Calculated properties

| Formula | Space group | Case | experiment | Method | Remark | Result |
|---|---|---|---|---|---|---|
| Ti4MoIr3 | P4/mmm | - | - | DFT-PBEsol | - | enthalpy of formation -0.70 eV per atom |
| tetragonal Sb4GaNAs4 | I-4 | - | - | SG4 | - | mean atomic volume 22.8 Å3/atom |
| tetragonal PdRh2Pt | I-4m2 | - | - | r2SCAN+SOC | - | enthalpy of formation 0.02 eV per atom |
| cubic HfFe4Pd | F-43m | shear strain of +6.75% between the [110] and [001] directions | - | DFT-PBEsol | without LO-TO splitting | highest-frequency Γ mode without LO–TO splitting 379 1/cm |
| orthorhombic ordered In0.25Ga0.5Al0.25Sb0.5As0.5 | Amm2 | - | - | PET-MAD-S 1.6 (machine-learned potential) | - | bulk modulus K 54 GPa |
| tetragonal Pb3HgS4 | P4/mmm | - | - | DFT-PBEsol | - | enthalpy of formation -0.41 eV per atom |
| tetragonal MgRhCu2 | P4/mmm | - | - | PET-OMat-S (machine-learned potential) | - | elastic stiffness coefficient c44 82.66 GPa; ν (Hill average) 0.324; longitudinal wave velocity of the polycrystalline aggregate 4.908 km s⁻¹; speed of sound (shear waves, polycrystal) 2.506 km s⁻¹; Debye temperature from elastic wave velocities 350.0 K |
| Cr2Ge2STe3 | R3m | - | - | optB88-vdW | doubtful: it includes the strain energy of another functional's geometry | enthalpy of formation -0.08 eV per atom |
| D022 VNi3 | I4/mmm | +1.6% uniaxial strain along [001] | - | DFT-r2SCAN | - | mean ε_trans -0.549 % |
| orthorhombic SiC | Imm2 | under 15 GPa | SiC (cubic, F-43m) at ambient pressure: smallest direct gap 6.0 eV (300 K) | DFT-HSE06 | - | calculated smallest direct gap 2.470 eV |
| monoclinic Cl | P2_1/c | under 4.5 GPa | Cl (Cmce) at ambient pressure: highest zone-centre phonon 539 cm⁻¹ (Raman spectroscopy) | rVV10 | without LO-TO splitting | highest-frequency Γ mode without LO–TO splitting 411 1/cm |
| hexagonal MoSiB4 | P6/mmm | - | - | rSCAN | - | electronic density of states near the Fermi level (within about 0.2 eV) 0.476 states/eV per atom |
| rhombohedral SnB2TiS6 | R-3 | -0.5% equibiaxial strain in (0001) | - | DFT-PBEsol | - | strain-induced change in total energy 0.331 meV atom⁻¹; average in-plane normal stress (+ tensile, − compressive) -0.543 GPa |
| orthorhombic Ca2Au3Si | Pmm2 | at the lattice parameters of Sr2Au3Si | - | DFT-r2SCAN | - | electronic density of states near the Fermi level (within about 0.2 eV) 0.452 states/eV per atom; isotropically averaged Drude plasma energy 4.672 eV; bulk resistivity × MFP, directional mean 16.59 10⁻¹⁶ Ω m² |
| trigonal Ga2AlAsSb2 | P3m1 | under uniaxial strain of +2.25% in the [0001] direction, other dimensions fixed | - | LAK | - | electronic density of states near the Fermi level (within about 0.2 eV) 0.021 states/eV per atom |
| Mg2HgZnTe4 | Pmm2 | - | - | DFT-HSE06 | - | calculated smallest direct gap 1.797 eV |